Computed values

- Ta2Co (space group I4/mcm): PBEsol density of states within about 0.2 eV of the Fermi energy 0.877 states/eV per atom
- LiSbTe2 (space group P-3m1), -3% uniaxial strain along [0001]: vdW-DF-cx cell volume per atom 27.8 A^3/atom
- Al2Cd (space group I4/mmm): PET-OMAD-S (machine-learned potential) E_f 0.09 eV/atom
- Hf4SnGeSi2O16 (space group P-4m2), (001)-plane biaxial strain: +1.5%, cell clamped out of plane: PBE average nearest-neighbour interatomic distance 1.823 Å, smallest first-neighbour distance of silicon 1.657 Å, first-shell Si bond distance (max.) 1.666 Å
- Fe2PtNi (space group R3m): PBEsol (remark: doubtful) spin polarisation in the vicinity of the Fermi level -65.43 %
- cubic RbBiO3, with the lattice vectors of CsBiO3: BLYP density of states within about 0.2 eV of the Fermi energy 0.874 states/eV per atom
- ZrSi3CGe3 (space group R3m): PET-OMat-S (machine-learned potential) lowest zone-centre optic mode frequency (negative when imaginary) -58.08 1/cm
- Li2PtOsO6 (space group R-3), -3% biaxial strain in the (0001) plane, other dimensions held: PBE average nearest-neighbour interatomic distance 1.871 Å, smallest first-neighbour distance of osmium 1.910 Å, first-shell Os bond distance (max.) 1.910 Å
- LiF (space group Fm-3m): SCAN E_f -3.15 eV/atom [lab value: formation enthalpy -612 kJ/mol (standard enthalpy)]
- SiGe7 (space group Amm2), under uniaxial strain of -1% in the [010] direction: PBE lowest zone-centre optic mode frequency (negative when imaginary) 57.28 1/cm
- BaCdBiF (space group P4/nmm), under uniaxial strain of -2% in the [001] direction: PET-MAD-S 1.6 (machine-learned potential) strain energy 0.551 meV/atom, uniaxial stress (+ tensile, − compressive) -0.281 GPa
- NiAs-type PtBi (space group P63/mmc): r2SCAN density of states within about 0.2 eV of the Fermi energy 0.436 states/eV per atom, average Fermi velocity 9.425 10⁵ m/s
- GeBi2Sb2Te7 (space group P3m1): rVV10 (remark: doubtful: the gap is so narrow that the bands may be inverted) effective mass of electrons 0.10 m₀
- Ir4GeSi3 (space group Pm): PET-OMat-S (machine-learned potential) lowest zone-centre optic mode frequency (negative when imaginary) 83.41 1/cm
- InGaAlP3 (space group P3m1), with the lattice vectors of InGaAlAs3: PBE Voigt–Reuss–Hill shear modulus 36.29 GPa, E_Hill 83.02 GPa, second-order elastic constant C11 90.48 GPa, second-order elastic constant C12 15.35 GPa, second-order elastic constant C13 9.62 GPa
- YNbSe2Te2 (space group P-6m2), with the lattice vectors of InNbSe2Te2: r2SCAN+D3(BJ) average nearest-neighbour interatomic distance 2.797 Å, avg. NN distance at the Y site (6 neighbors) 2.791 Å
- Ga5P3As2 (space group R3m): PBEsol+D3(BJ) effective mass of electrons 0.19 m₀
- WS2 (space group P63/mmc), -1.5% biaxial strain in the (0001) plane: PBE+D3(BJ) lowest zone-centre optic mode frequency (negative when imaginary) 30.70 1/cm, mean clamped-ion dielectric constant 11.53 [lab value: unstrained WS2 (3R, R3m): electronic permittivity 6.8 (along c, from reflectance at 0.83 um, at liquid-nitrogen temperature)]
- NiAg (space group R-3m), under uniaxial strain of +0.5% in the [0001] direction: PBEsol (remark: doubtful) density of states within about 0.2 eV of the Fermi energy 1.020 states/eV per atom
- Cd4S2SeTe (space group Pmmm): r2SCAN mass per unit volume 6.467 g/cm^3, average nearest-neighbour interatomic distance 2.801 Å, a 4.023 Å, b 5.691 Å, length of lattice vector c 8.079 Å, avg. NN distance at the Cd site (6 neighbors) 2.850 Å
- Ba8As4OH2 (space group I4/mmm), under uniaxial strain of +1% in the [001] direction: PBEsol strain energy 0.682 meV/atom, uniaxial stress (+ tensile, − compressive) 0.729 GPa
- rock-salt titanium nitride (space group Fm-3m), -4.5% isotropic strain within the (001) plane: PET-OMAD-S (machine-learned potential) cell volume per atom 8.6 A^3/atom [lab value: unstrained TiN (Fm-3m): volume 9.51 Å³/atom (diffraction)]
- PtNi3 (space group Pmmm), under uniaxial strain of +2.4% in the [010] direction: MEAM (force field) cell volume per atom 12.0 A^3/atom
- LaVTe4 (space group P2/m): LDA net magnetization 0.23 μB per atom